Computed values

At the mBJ level, ScGeIO6 [P312, no. 149] (in the unit cell of ScPbIO6) shows a calculated band gap of 3.20 eV.
According to r2SCAN, CaBi [P63/mmc, no. 194] (biaxial ε∥ = +1.6%, (0001) plane) has a calculated band gap of 0.00 eV.
When LaPb3 (Pm-3m) is measured, the band gap is 0 eV (a metal, no gap). At the HISS level, LaPb3 [R-3m, no. 166] shows a calculated band gap of 0.00 eV.
At the HSE06 level, Hg3ZnTe4 [Amm2] (at 2 GPa) shows a calculated band gap of 0.48 eV.